DFT results

Within r²SCAN, Ca2N (R-3m) is found to have a cell volume per atom of 24.1 Å^3/atom. Measurements on Ca2N (R-3m) find a volume of 24.02 Å³/atom (298 K, diffraction).

Within PBE+D3(BJ), a neutral Mo interstitial in MoSSe (P-3m1) (24-atom cell, from the pure elements) (remark: doubtful: the cell isn't fully relaxed) is found to have a formation energy of 1.59 eV.

Within GGA-PBE, fcc Co is found to have a cell volume per atom of 10.9 Å^3/atom. Measurements on it find a volume of 11.13 Å³/atom (diffraction).

Within GGA-PBEsol, the (100) face of RuPdGe2 (P21, no. 4) (thickness t = 9.8 Å) is found to have an electron affinity χ of 4.36 eV.

The (100) surface of Ti3CN2 (C2/m) (13.5 Å film) was studied in GGA-PBEsol, where its density of states N(E) averaged over approximately EF ± 0.2 eV equals 0.344 states/eV per atom.

Within HSE, a two-dimensional structure of MgTiO3 is found to have a valence band maximum below the vacuum level of 6.24 eV.

Within GGA-PBE, the (100) face of ZrCoH3 (Cmcm, no. 63) (thickness t = 3.5 Å) is found to have a density of states N(E) averaged over approximately EF ± 0.2 eV of 0.381 states/eV per atom, an electron spin polarization in an energy window around EF of -6.52 % and a largest on-site spin moment of 1.161 μ_B.

Within DFT-LDA, Ga3In2Sb5 (R3m, no. 160) is found to have a calculated energy band gap of 0.00 eV. Measurements on Ga0.6In0.4Sb (alloy, F-43m) find a band gap of 0.4 eV (polycrystal, 300 K, electrical and optical).